DFT results

rutile GeO2, relaxed from the rutile structure by MACE-MPA-0 (machine-learned potential) → cell volume per atom 9.7 Å³/atom; vs lab value: volume = 9.20 Å³/atom (diffraction)
tetragonal tin cadmium oxide SnCdO2 [P4mm] by PBE+D3(BJ) → cell volume per atom 17.0 Å³/atom
orthorhombic Ag-Cu-Ni-Sn compound AgCuNiSn [Pmm2], under uniaxial strain of -3% in the [001] direction by PBE → maximum first-shell bond length around copper 2.950 Å, mean transverse normal strain 1.081 %
tetragonal niobium zirconium oxide NbZrO4 [P-4m2], ε_biax = -2.4% in the (001) plane by PBEsol → lattice constant a 3.473 Å, c-axis lattice parameter 5.131 Å, theoretical density 6.658 g/cm^3, average distance from each atom to its closest neighbor 2.035 Å, shortest Zr–neighbor distance in the first coordination shell 2.052 Å, maximum first-shell bond length around zirconium 2.052 Å